First-principles data

Formula	Space group	System	Functional	Remark	Result	measured
Cs₂AgBiBr₆ double perovskite	-	-	r2SCAN+rVV10	-	calculated band gap 1.53 eV	band gap 2.1 eV (cubic double perovskite (elpasolite), powder, diffuse reflectance UV-vis)
Al2ScInN4	R3m	-	DFT (r2SCAN)	-	direction-averaged hole mass mh (harmonic mean) 0.709 m₀	-
Te6O11Br2	Cmcm	+1.5% shear strain between [001] and [010]	DFT (PBE)	-	electron band mass 0.87 m₀	-
RbKNb2O6	P4/mmm	+1.6% uniaxial strain along [001], other dimensions held	DFT (PBE)	-	electron band mass 0.38 m₀	-
Ca3ZnF8	Cmmm	-	revPBE+D3(BJ)	doubtful: it includes the strain energy of another functional's geometry	ΔHf -3.46 eV/atom	-
Ga₃PAs₂	#8	ε = +2.4% along [001], all other strain components zero	GLLB-SC	-	direction-averaged hole mass mh (harmonic mean) 0.135 m₀	-
ordered Sn₁.₅Ge₀.₅C	#156	-	DFT (PBE)	-	average volume per atom 20.3 Å^3/atom	-
rutile VO₂	#136	-	DFT (PBEsol)	-	min. optical phonon freq. at Γ (imag. as negative) -245.2 cm-1	-